Task: estimate the r2SCAN+rVV10 result for a C atom (in C8H12Pt; bonded to 3 H and C) of reacted Pt(MeCp)Me3 (split into C8H12Pt (on Al and Ru), CH3 (on Al and Ru) and H (on Ru)) on clean (110)-oriented RuAl surface (at a coverage of 1.00/nm²) (remark: other products may be lower).
Answer: shortest bond length C-H 1.09 Å, longest bond length C-H 1.13 Å, bond length C-C 1.48 Å and height above the adsorbate-free surface's top heavy atom 2.8 Å

Q: What does RPBE at r2SCAN's lattice give for a defect pair of substitutional Ge and O at an interstitial site in diamond cubic Si (Fd-3m) (q = 0, point group C1, approximately Cs)?
A: The mean distance from O to 2 Si neighbours (for the defect's O, 64-site cell, one k-point) is 1.636 Å.

Q: What does r²SCAN give for scandium and niobium co-doped ZrO2, antipolar orthorhombic phase (Pbca), at 6.25% and 6.25% of cation sites, respectively (zero pressure, one Zr28Sc2Nb2O64 SQS) (remark: not checked against measurements)?
A: The energy relative to the polar Pca21 phase is -7.4 meV per formula unit.

Task: estimate the r2SCAN on r2SCAN+rVV10 geometries result for a C atom (in CH3; bonded to 3 H, and to 3 Rh of the surface) of reacted GaMe3 (split into CH3Ga (on Rh) and 2 × CH3 (on Rh)) on bare (111)-oriented rhodium surface (at a coverage of 1.01/nm²) (remark: other products may be lower).
Answer: Bader charge of C (ground state) -0.38 e, Bader charge of C (with the core hole, counting its charge) -1.16 e and adsorbate's gain of Bader electrons with the core hole (which overstates the charge transfer) 0.75

Q: What does r2SCAN+rVV10//rev-vdW-DF2 give for the sublimation 1/2 Cu2(C10H17N2)2(s) → CuC10H17N2(g) (C10H17N2 has SMILES CC1(C)CC2CC(C)(C)[N-]C2=N1) (molecular crystal, space group Pbca, Z = 4) (remark: the same calculation in rev-vdW-DF2 missed its lab check on differences between like compounds)?
A: The static sublimation energy (no vibrations) is 374.2 kJ/mol and the sublimation enthalpy at 298 K is 367.7 kJ/mol.

Task: estimate the r2SCAN+rVV10//rev-vdW-DF2 result for c-[CH(O)CHCHCHCHCH]* + O* → c-[CCHCHCH(O)CHCH]* + OH* on Mo(110) (remark: the same calculation in rev-vdW-DF2 missed its lab check).
Answer: activation barrier from the separately adsorbed reactants 1.80 eV

Task: estimate the B3LYP-D4/C-PCM result for the third transition state in the aqueous cleavage of the Y-O bond of YF2(H2O)-OY(OH)2(H2O) (a cluster model of Y2O3) by F⁻ (3 further explicit waters, etchant at 1 mol/L, a path on which the metal first binds the new group; at this point: Y-O breaks).
Answer: Y-O distance (bond to the leaving group) 2.995 Å and magnitude of the imaginary frequency 114 cm-1

Task: estimate the r²SCAN result for Al3Sc (Pm-3m).
Answer: formation energy -0.49 eV per atom
As measured, it has a formation enthalpy of -174 kJ/mol (L12 ordered cubic, 300 K).

Q: What does rev-vdW-DF2//r2SCAN+rVV10 give for tricarbonyl(2,3-dimethylbutadiene)ruthenium adsorbed on a full inhibitor layer of acetic acid (bound by AcOH → C2H3O2* + ½ H2; 5.6 per nm²) on bare TiN(100) (1.78 nm² cell) (remark: not checked against measurements; its electronic state is in doubt)?
A: The molecular adsorption energy (negative if bound) is -0.30 eV.

Task: estimate the RPBE on r2SCAN geometries result for the (0001) I2 intrinsic stacking fault in Re (P63/mmc) (remark: not checked against measurements).
Answer: fault energy 200 mJ/m²

Task: estimate the rev-vdW-DF2 result for the reaction SiOC(CF3)(CHC(CF3)(O))* → hfac* + Si* on Ir(111) (hfac: hexafluoroacetylacetonate) (remark: this method missed its lab check).
Answer: activation barrier from the adsorbed reactant 0.66 eV

Task: estimate the r²SCAN result for the V_O+H complex in a-GaZnO with Ga:Zn = 1:5 (averaged over sites) (remark: a learned potential made the glass; not checked against measurements; leaves out levels buried in the valence band, so may be too shallow; some of its traps are shallow in r2SCAN, and may ionise in a larger cell).
Answer: filled Kohn-Sham defect level relative to the conduction band minimum (charge -1) -0.28 eV

Task: estimate the CCSD(T)//PBE0-D3(BJ) result for the gas-phase reaction SnMe3(CH2SiMe3) → SnMe3 + CH2SiMe3.
Answer: bond dissociation enthalpy at 298 K 300.5 kJ/mol

Task: estimate the scalar-relativistic ωB97M-V result for the isolated neutral I–Bi diatomic system (lowest-energy state found, classical scattering from the repulsive branch, as a function of c.m. collision energy) (remark: not checked against measurements).
Answer: momentum-transfer cross section (at 100 eV) 6.43 Å², momentum-transfer cross section (at 300 eV) 4.15 Å², momentum-transfer cross section (at 1000 eV) 2.40 Å² and momentum-transfer cross section (at 3000 eV) 1.33 Å²

Task: estimate the r2SCAN+rVV10 result for Zn0.67Mg0.33O in the wurtzite structure with 6.25% of its O atoms removed without charge compensation (zero pressure, one Zn32Mg16O45 SQS).
Answer: density 4.878 g/cm³, effective polar phonon frequency (perpendicular to c) 424 cm-1 and effective polar phonon frequency (along c) 395 cm-1

Q: What does ωB97M-V with measured sublimation enthalpies and rev-vdW-DF2's formation energy of the solid give for the reaction MoOCl4(g) + 6 Si2Cl6(g) + H2(g) → MoSi2(s) + 10 SiCl4(g) + H2O(g) (remark: this method missed its lab check)?
A: The reaction enthalpy at 298 K is -6.98 eV.

Q: What does B2GP-PLYP-D3(BJ)//ωB97X-D3(BJ) give for the gas-phase dissociation Ga(OMe)2 → Ga(OMe) + OCH3 (remark: not checked against measurements)?
A: The bond dissociation energy at 0 K is 1.57 eV.

Q: What does B3LYP-D4/C-PCM with no outer waters give for [Y(C2H5O7P2)(OH)(H2O)6]⁻ dissolved in water (dodecahedral, singlet, ligand bound by 1 phosphoryl O, protonated at alcohol O and phosphoryl O; ligand, in any protonation state: 1-hydroxyethane-1,1-diphosphonate)?
A: The bond length from Y to the ligand's phosphoryl O is 2.263 Å, the bond length from Y to hydroxide is 2.207 Å, the shortest bond length from Y to water is 2.423 Å and the longest bond length from Y to water is 2.546 Å.

Task: estimate the LAK on r2SCAN geometries result for an In atom (bonded to 5 O at 2.09 to 2.19 Å) in a-In2O3 (pristine, quenched model 3) (remark: such values missed their lab check, which had only other elements; a learned potential made the glass).
Answer: quadrupole coupling C_Q of ¹¹⁵In 136 MHz

Q: What does rev-vdW-DF2 on r2SCAN+rVV10 geometries give for single Fe atom on suspended graphene with one C vacancy and N substituted at all 3 rim sites (remark: the same calculation in r2SCAN+rVV10 missed its lab check)?
A: The binding energy (at its deepest site, against the free atom, positive if bound) is 4.63 eV, the energy relative to the free atom (at the transition state for passing through) is -2.99 eV, the energy relative to an adatom on the pristine sheet (at its deepest site) is -4.08 eV and the energy relative to an adatom on the pristine sheet (at the transition state for passing through) is -2.45 eV.

Task: estimate the r2SCAN+SOC result for Ti3Rh5 (Pbam) (r²SCAN meta-GGA geometry, axes labelled b, a, c from longest to shortest).
Answer: mean Fermi velocity 3.53 ×10⁵ m/s

Task: estimate the LAK with a full core hole on r2SCAN geometries result for an O atom (neighbours Zn at 1.93 Å (which has 4 O), Zn at 1.98 Å (5 O), Ga at 2.07 Å (6 O), In at 2.11 Å (6 O)) in a-InGaZnO4 (cooling rate 270 K/ps) (defect-free, melt-quenched sample 1, broadened by 1 eV, energy scale aligned to the experimental peak of ZnO) (remark: such values missed their lab check; a learned potential made the glass).
Answer: onset of the O K-edge absorption (where the cross-section reaches 0.25 Mb) 532.30 eV, centroid of the O K-edge absorption (over 528 to 548 eV) 538.54 eV, peak energy of the O K-edge absorption (1st of 3 peaks) 534.8 eV, peak energy of the O K-edge absorption (2nd of 3 peaks) 538.8 eV and peak energy of the O K-edge absorption (3rd of 3 peaks) 541.7 eV

Q: What does LAK on r2SCAN geometries give for an O atom (bonded to 1 In and 3 Zn; 1.91 Å from the defect) at interstitial H (charge -1; as a hydroxyl; nearest metals Zn at 2.4 Å, Zn at 2.5 Å, Zn at 2.6 Å, Zn at 2.6 Å and Zn at 2.7 Å) in non-crystalline In-Zn oxide of metal composition In:Zn = 1:3 (remark: such values missed their lab check; a learned potential made the glass; it may ionize in a larger cell; metals trap two of the electrons, and in HSE06 such forms are almost never as stable as charge +1)?
A: The quadrupole coupling C_Q of ¹⁷O is 1.86 MHz.

Task: estimate the r2SCAN+rVV10 result for AlMe3 adsorbed on bare monoclinic WO3(001) (non-dissociative adsorption, θ = 0.92 nm⁻²) (remark: the gap nearly closes, so it's sensitive to the cell and method; at best metastable, as a reacted form is lower in r2SCAN+rVV10).
Answer: shortest bond from adsorbate Al to surface O 1.92 Å, largest change in Al-C bond length on adsorption 0.054 Å and largest change in C-H bond length on adsorption 0.011 Å

Task: estimate the r2SCAN+rVV10 result for the polar o-phase of Hf0.5Zr0.5O2 (Pca2₁) ((011) epitaxial film, +3% biaxial strain, alloy modeled by one Hf16Zr16O64 SQS).
Answer: volume per cation site 34.77 Å³, mean polar displacement of the anions from their fluorite sites 0.252 Å and mean in-plane stress (positive if tensile) 9.6 GPa

Q: What does r2SCAN+rVV10 give for the reaction Br(g) → Br(surface) on Br-covered Ru(0001) at a coverage of 7.9 Br atoms/nm², starting from the clean surface (surface area of 0.76 nm² per cell) (remark: this method missed its lab check)?
A: The mean reaction energy (from zero up to this coverage) is -3.42 eV.

Task: estimate the r²SCAN result for an O atom (bonded to 3 In at 2.07 to 2.16 Å) in amorphous In-Ga-Zn oxide (In:Ga:Zn = 2:1:2) (defect-free, quenched sample 2) (remark: such values missed their lab check; a learned potential made the glass).
Answer: quadrupole coupling C_Q of ¹⁷O 4.92 MHz and field-gradient asymmetry η 0.37

Q: What does HSE06+rVV10 on r2SCAN+rVV10 geometries give for one Fe atom on free-standing monolayer 1H-MoS2 with two S vacancies, one in each face and as close as they can be (remark: not checked against measurements)?
A: The barrier to pass through the sheet from where it lands is 3.34 eV.

Q: What does scalar-relativistic CCSD(T) give for the isolated neutral S–Ni diatomic system (pair energy minus the sum of the isolated-atom energies, lowest state found) (remark: not checked against measurements)?
A: The interaction energy (1.2 Å apart) is 19.15 eV, the interaction energy (1.3 Å apart) is 10.52 eV, the interaction energy (1.4 Å apart) is 4.887 eV, the interaction energy (1.5 Å apart) is 1.260 eV and the interaction energy (1.6 Å apart) is -1.002 eV.

Q: What does GGA-PBEsol give for O-vacancy-assisted migration of O-site N in monoclinic HfO2 (P21/c) (path: the lowest for long-range travel along one line, charge -1) (remark: a rival form or path lies close; not checked against measurements)?
A: The migration volume (positive if pressure raises the barrier) is -2.2 Å³, the slope of the migration barrier with tensile biaxial strain in the (001) plane is 12 meV/% and the slope of the migration barrier with tensile strain under uniaxial stress along [100] is 5 meV/%.

Task: estimate the r²SCAN result for W segregant at the Ti-terminated Mo(110)/TiN(111) coincidence interface (lowest-energy site, one solute atom per 0.98 nm², 14:13 surface unit cell match, twist angle 0.8°, TiN strain 0.2% and -2.7%) (remark: an idealized interface, with no sites tried inside the TiN).
Answer: shortest W-Mo distance from the solute 2.67 Å, Bader charge of the W solute -0.15 e, Hirshfeld magnetic moment of the W solute 0.00 μB and Voronoi volume of the W solute 15.6 Å³

Q: What does r2SCAN+SOC + Boltzmann transport with a constant mean free path give for Mg3Au (P63cm) (r2SCAN structure) (remark: the same calculation in r2SCAN missed its lab check; a component's sign depends on the scattering that is assumed; may not be converged)?
A: The ordinary weak-field Hall coefficient at 295 K (negative if electron-like) (field along a) is 1.53 ×10⁻¹⁰ m³/C, the ordinary weak-field Hall coefficient at 295 K (negative if electron-like) (field along c) is 1.64 ×10⁻¹⁰ m³/C and the ordinary weak-field Hall coefficient at 295 K (negative if electron-like) (averaged over directions) is 1.57 ×10⁻¹⁰ m³/C.